| Crystal | Space group | Case | Theory | Cell volume per atom [Å^3/atom] | experimental value |
|---|---|---|---|---|---|
| germanium-I | - | - | optB88-vdW | 23.8 | volume = 22.63 Å³/atom (diffraction) |
| Zn2SnO3 | I-4m2 | - | MACE-MPA-0 (machine-learned potential) | 14.4 | - |
| CrNaK2F6 | Fm-3m | - | PBE+U | 15.0 | volume = 14.17 Å³/atom (293 K, diffraction) |
| RhNb | P4/mmm | - | MACE-MPA-0 (machine-learned potential) | 16.0 | volume = 15.38 Å³/atom (diffraction) |
| AZTS (Ag2ZnSnS4) | I-42m | - | DFT (PBEsol) | 22.4 | - |
| wurtzite zinc telluride | - | under 4 GPa pressure | WC | 26.3 | ZnTe (P63mc) at ambient pressure: volume = 27.59 Å³/atom (diffraction) |
| Li6CS | P-6m2 | biaxially strained by +3% in the (0001) plane | PET-OMat-S (machine-learned potential) | 13.0 | - |
| GaAgCs2F6 | Fm-3m | - | DFT (PBEsol) | 16.8 | - |
| PtAl | R-3m | - | MACE-MPA-0 (machine-learned potential) | 15.0 | - |
| NbScBa2O6 | P4/mmm | - | PW91 | 14.5 | - |
| TaZrHfO6 | P3m1 | - | DFT (PBE) | 10.9 | - |
| Zn2SeS | P3m1 | - | Stillinger-Weber (force field) | 21.3 | - |